{"compound": "Ti₅Si₃", "space_group": "#193", "method": "DFT (PBE)", "cell volume per atom [Å³/atom]": 15.5, "measured": "volume 15.57 Å³/atom (diffraction)"}
{"compound": "NaBa₄Sb₃O₁₂", "space_group": "#229", "method": "revPBE+D3", "cell volume per atom [Å³/atom]": 14.5, "measured": "volume 14.18 Å³/atom (298 K, diffraction)"}
{"compound": "ZrS₃", "space_group": "#11", "method": "rev-vdW-DF2", "cell volume per atom [Å³/atom]": 20.8}
{"compound": "Ba₃Gd₂P₄S₁₆", "space_group": "#60", "method": "HSE06+D3", "cell volume per atom [Å³/atom]": 23.9, "measured": "volume 24.87 Å³/atom (293 K, diffraction)"}
{"compound": "Li2WO3(TeO3)", "space_group": "P21/c", "method": "vdW-DF3-opt2", "cell volume per atom [Å³/atom]": 12.1, "measured": "volume 12.21 Å³/atom (293 K, diffraction)"}
{"compound": "scheelite-type BaMoO₄", "method": "HSE06 hybrid DFT", "cell volume per atom [Å³/atom]": 16.9, "measured": "volume 16.67 Å³/atom (298 K, diffraction)"}
{"compound": "Sr₂CaWO₆", "space_group": "#14", "method": "DFT (PBEsol)", "cell volume per atom [Å³/atom]": 13.7, "measured": "volume 13.84 Å³/atom (293 K, diffraction)"}
{"compound": "B1 SrSe", "method": "DFT-LDA", "cell volume per atom [Å³/atom]": 28.7, "measured": "volume 30.23 Å³/atom (diffraction)"}
{"compound": "MoF₅", "space_group": "#12", "method": "B3LYP", "remark": "it relaxed far from the starting structure", "cell volume per atom [Å³/atom]": 31.6, "measured": "volume 14.65 Å³/atom (diffraction)"}
{"compound": "PbCu₂O₂", "space_group": "#15", "method": "HSE06 hybrid DFT", "cell volume per atom [Å³/atom]": 15.5, "measured": "volume 15.08 Å³/atom (diffraction)"}
{"compound": "c-Zr3N4", "space_group": "I-43d", "method": "optB86b-vdW", "cell volume per atom [Å³/atom]": 11.0, "measured": "volume 10.94 Å³/atom (diffraction)"}
{"compound": "cubic FeS₂", "method": "optB88-vdW", "cell volume per atom [Å³/atom]": 13.3, "measured": "volume 13.25 Å³/atom (diffraction)"}